DFT results

Q: What does r2SCAN+rVV10 give for a (100)-oriented surface of tetragonal iodine(V) fluoride (IF₅) in I4, no. 79 (against: CdTe)?
A: The semilocal ionisation energy is 10.17 eV and the semilocal electron affinity is 4.72 eV.

Task: estimate the r2SCAN result for orthorhombic Cs₂Ag₂SnS₄ in Pccm, no. 49.
Answer: volume 30.3 Å³/atom

Q: What does HSE06+D3 give for I-copper tungsten selenide?
A: The volume is 22.3 Å³/atom.

Q: What does PBE give for tetragonal Ca₂Ir in I4/mcm, no. 140?
A: The volume is 25.5 Å³/atom.

Q: What does Band-to-band tunnelling model with HSE06 gap and PBE momentum matrix elements give for a 10-µm-thick 4H-Al₃GaN₄ layer with a doping concentration of 8 × 10¹⁵ cm⁻³?
A: The log10 of the tunnelling current at breakdown is -12.3 A/cm².

Task: estimate the r2SCAN+rVV10 result for Pb2AlSbO6 in Fm-3m.
Answer: electron effective mass 0.37 m_e

As measured, CeRhSb (Pnma) has a volume of 22.53 Å³/atom (293 K, diffraction).
Q: What does r2SCAN+rVV10 give for hexagonal CeRhSb in P6₃/mmc, no. 194?
A: The volume is 23.0 Å³/atom.

Q: What does r2SCAN+D4 give for the (001) surface of tetragonal BiOI in P4/nmm?
A: The surface energy is 0.11 J/m2.

Task: estimate the r2SCAN result for tetragonal Ba₃CaTb₈Pd₄O₂₀ in I4/m, no. 87.
Answer: volume 13.8 Å³/atom

Task: estimate the r2SCAN+rVV10 result for orthorhombic LiBaIn₂I₅ in Cmc2₁, no. 36.
Answer: volume 38.0 Å³/atom

Task: estimate the r2SCAN+rVV10, against HSE06's band edges result for the H interstitial (Hᵢ) in orthorhombic K₂PdAs₂ in Cmcm, no. 63.
Answer: defect's deepest level, from the nearer band edge 0.69 eV, defect's donor level, below the conduction-band bottom 1.08 eV and interstitial hydrogen's acceptor level above the valence-band top 0.85 eV

Task: estimate the r2SCAN result for rhombohedral Ni₂AuSn₄ in R-3m, no. 166.
Answer: density 9.51 g/cm³, energy above competing phases -8 meV/atom, cohesive energy 3.86 eV/atom and states at Fermi level 0.36 per eV per atom

Q: What does PBE give for a (01-11)-oriented surface of trigonal PdCu₂ in P-3m1, no. 164?
A: The surface energy is 1.25 J/m2.

Task: estimate the VASP (HSE06 single points, Freysoldt) result for fourfold vacancy beside Sc and Y in HfO2 at Δμ(O) = −2 eV (remark: Fermi level 2 eV below the conduction edge).
Answer: formation energy 2.92 eV

Q: What does r2SCAN give for a (11-20)-oriented surface of hexagonal LaNiAl in P-62m, no. 189 (treated as non-magnetic)?
A: The surface energy is 1.12 J/m2.

Task: estimate the optB86b-vdW result for TlGaF6 in Pmmm.
Answer: magnetic moment 0.00 μB/atom

Task: estimate the r2SCAN result for the O self-interstitial (Oᵢ) in monoclinic Rb₄CdO₃ in C2/c, no. 15.
Answer: binding energy of one added O atom 0.69 eV, volume that one added O atom takes up 9.9 Å³ and change of the cell's net moment with one O atom added 0.00 μB

Task: estimate the HSE06+D3 result for BiNbO3Cl2 in C2/m.
Answer: formation energy -1.81 eV/atom

When BiAsO4 (I41/a) is measured, the volume is 12.58 Å³/atom (diffraction).
Task: estimate the r2SCAN result for BiAsO4 in I41/a.
Answer: volume 12.7 Å³/atom

Task: estimate the r2SCAN result for rhombohedral TbScP₂ in R-3m, no. 166.
Answer: volume 20.9 Å³/atom

Q: What does PBE give for a (001)-oriented surface of tetragonal MgOs in P4/nmm, no. 129?
A: The surface energy is 0.65 J/m2.

Task: estimate the r2SCAN+rVV10 result for Ba3SnO in Imma.
Answer: density 5.65 g/cm³, energy above competing phases -69 meV/atom, cohesive energy 4.27 eV/atom and states at Fermi level 0.02 per eV per atom

Task: estimate the r2SCAN result for tetragonal NdNiRuGe₂ in P4/nmm, no. 129 (remark: 4f moments left out).
Answer: magnetic moment 0.00 μB/atom

Q: What does HSE06 give for Cs2SnCl4 in Aea2?
A: The calculated band gap is 3.47 eV.